Simulation summary

crystal; space group; system; measured; functional; result
orthorhombic aluminum iron silicide AlFe19Si12; Amm2, no. 38; -; -; r2SCAN; "lattice parameter along the a axis 9.301 Å; unit-cell parameter b 11.71 Å; c-axis length 6.681 Å"
cubic TiSiO4; F-43m, no. 216; vanadium substitutional on Si, 1 out of 4; -; r2SCAN; "lattice parameter along the a axis 7.989 Å; doped-site bond distance d_avg, averaged over the 4 nearest neighbours 1.756 Å; relative change in volume per atom 3.533 %"
trigonal U2SbN2; P-3m1, no. 164; -; U2SbN2 ((Na0.25Bi0.75)2O2Cl type, I4/mmm): density = 11.116 g/cm³ (X-ray density); PBEsol; "lattice parameter along the a axis 3.814 Å; c-axis length 7.139 Å; density ρ 11.55 g/cm^3; average nearest-neighbor distance 2.407 Å; separation of the closest pair of atoms 2.232 Å"
hexagonal ruthenium bromide RuBr3; P63/mcm, no. 193; -; a = 6.487, c = 5.859 Å (293 K, diffraction); r2SCAN+rVV10; "lattice parameter along the a axis 6.434 Å; c-axis length 5.812 Å"
Ti5In6; Immm; -; -; r2SCAN; "lattice parameter along the a axis 4.550 Å; unit-cell parameter b 7.218 Å; c-axis length 13.31 Å; density ρ 7.053 g/cm^3; average nearest-neighbor distance 2.852 Å; separation of the closest pair of atoms 2.796 Å"
Ta5Mo4; P-3m1; V substituting for Ta (site 3 of 3), 1 in 20; -; r2SCAN; "lattice parameter along the a axis 4.554 Å; c-axis length 8.356 Å; doped-site bond distance d_avg, averaged over the 14 nearest neighbours 2.956 Å; relative change in volume per atom -0.688 %"
monoclinic ordered Mg0.125Zn0.875O; C2/m, no. 12; Ni_Zn (site 1 of 4), 1 out of 21; -; r2SCAN; "lattice parameter along the a axis 9.979 Å; unit-cell parameter b 3.011 Å; c-axis length 10.42 Å; doped-site bond distance d_avg, averaged over the 6 nearest neighbours 2.110 Å; relative change in volume per atom -0.285 %"
trigonal YbPdTl intermetallic; P31m, no. 157; -; -; r2SCAN; "lattice parameter along the a axis 7.748 Å; c-axis length 3.869 Å"
trigonal yttrium copper sulfide YCuS2; P3m1, no. 156; -; -; r2SCAN; "lattice parameter along the a axis 3.909 Å; c-axis length 6.117 Å; density ρ 4.442 g/cm^3; average nearest-neighbor distance 2.404 Å; separation of the closest pair of atoms 2.285 Å"
A15 Nb3Ge; Pm-3n, no. 223; Zn_Nb, 1 out of 24; -; r2SCAN; "lattice parameter along the a axis 5.140 Å; doped-site bond distance d_avg, averaged over the 14 nearest neighbours 3.013 Å; relative change in volume per atom -0.413 %"
orthorhombic ordered In0.5Ga0.5As0.75Sb0.25; Pmm2, no. 25; -; -; r2SCAN; "lattice parameter along the a axis 4.248 Å; unit-cell parameter b 8.464 Å; c-axis length 6.018 Å"
2H-MoSe2; P63/mmc, no. 194; Rh_Mo, 1 out of 8; -; r2SCAN+D3(BJ); "lattice parameter along the a axis 3.316 Å; c-axis length 12.96 Å; doped-site bond distance d_avg, averaged over the 6 nearest neighbours 2.539 Å; relative change in volume per atom 0.534 %"
cubic sodium cadmium oxide NaCd15O16; Im-3m, no. 229; -; -; r2SCAN; lattice parameter along the a axis 9.391 Å
tetragonal TaRh2Zn intermetallic; I4/mmm, no. 139; Cu_Rh, 1 out of 16; -; r2SCAN; "lattice parameter along the a axis 4.047 Å; c-axis length 7.062 Å; doped-site bond distance d_avg, averaged over the 12 nearest neighbours 2.734 Å; relative change in volume per atom -0.328 %"
monoclinic HfPt4S4Se6; Cm, no. 8; -; -; r2SCAN+D3(BJ); "lattice parameter along the a axis 30.94 Å; unit-cell parameter b 3.648 Å; c-axis length 5.728 Å; density ρ 8.022 g/cm^3; average nearest-neighbor distance 2.452 Å; conventional unit cell angle β 91.61 degrees"
trigonal TiSn3S6Se2; P3m1, no. 156; -; -; r2SCAN+D3(BJ); "lattice parameter along the a axis 3.650 Å; c-axis length 23.90 Å"